Calculated properties

crystal & space group & theory & volume [Å³ per atom] & lab value \\
\hline
TlReO4 & I41/a, No. 88 & HSE & 19.5 & TlReO4 (P21/c): volume 18.22 Å³/atom (diffraction) \\